Computed values

Calculations on ZnRu₃ in P-6m2 with r²SCAN yield a minimum optical phonon frequency ω_min at the Γ point (imaginary modes negative) of 97.41 cm-1.
Calculations on RbCs₂Br₃F₆ in C2/m with PBEsol yield a direction-averaged hole mass m_h (harmonic mean) of 3.161 mₑ, a highest phonon frequency at q = 0 for the cell used in the calculation of 455.2 cm-1 and an excess enthalpy over a mechanical mixture of R-3m RbBrF₂ and R-3m CsBrF₂ of 0.193 meV per atom.
With LDA, we obtain for BaNiSnSb in Cmcm an electronic DOS in a window of about ±0.2 eV centered on the Fermi energy of 0.496 states/eV per atom.
With BEEF-vdW, we obtain for SnCdTe₂ in R-3m (on the lattice of PbSnTe2) an electronic DOS in a window of about ±0.2 eV centered on the Fermi energy of 0.187 states/eV per atom.
With PET-MAD-S 1.6 (machine-learned potential), we obtain for AlB₂N₃ in I-4m2 (at 6 GPa) a mean κ_lat (T = 300 K) of 232.7 W/m·K, an in-plane (⊥ c) lattice thermal conductivity at room temperature of 269.1 W/m·K and a lattice thermal conductivity (κ_xx + κ_yy + κ_zz)/3 at room temperature with one isotope per element of 250.8 W/m·K.
Calculations on PbNb₂ in I4/mmm with HSE06 yield a bulk modulus of 158 GPa.
With r²SCAN, we obtain for In₂AlMgSr₂ in Cm (+2.25% uniaxial strain along [010]) a length of lattice vector a of 11.70 Å, a cell parameter along the b axis of 5.064 Å, a unit-cell edge length c of 8.127 Å, a D_calc of 4.319 g/cm3, a nearest-neighbor distance averaged over all atoms of 3.072 Å and a d_min(Sr–first shell) of 3.436 Å.
Calculations on Ag3In2GaO6 in C2/m with PET-OMAD-S (machine-learned potential) yield a Voigt–Reuss–Hill shear modulus of 35.97 GPa, a Young's modulus E in the Hill approximation of 98.68 GPa, a highest phonon frequency at q = 0 for the cell used in the calculation of 611.4 cm-1, an excess enthalpy over a mechanical mixture of R-3m AgInO₂ and R-3m AgGaO₂ of 11.34 meV per atom, a ν_VRH of 0.372 and a longitudinal acoustic velocity (polycrystalline average) of 4.924 km/s.
Calculations on ZnAg₂ in I4/mmm (+2.4% biaxial strain in the (100) plane) with PBEsol (remark: without LO-TO splitting) yield a highest-frequency Γ mode without LO–TO splitting of 171 cm-1.
With r²SCAN, we obtain for zinc-blende HgSe (-1.5% uniaxial strain along [111]) a cell volume per atom of 29.4 Å³/atom. Experiment gives unstrained HgSe (F-43m) a volume of 27.98 Å³/atom (diffraction).
Calculations on Fe₂La₂O₃S₂ in I4/mmm with rev-vdW-DF2+SOC yield an electronic DOS in a window of about ±0.2 eV centered on the Fermi energy of 0.496 states/eV per atom, a largest on-site spin moment of 3.307 Bohr magnetons and a magnitude of the largest atomic orbital magnetic moment of 0.050 Bohr magnetons. In the lab, it shows an ordered moment of 3.3 μB (anti-Sr2MnO2Mn2Sb2 type, tetragonal, for Fe, 1.8 K, neutron powder diffraction).
With r2SCAN+D3(BJ)-ATM, we obtain for CaS2 in C2/c a ΔE_f of -1.65 eV atom⁻¹.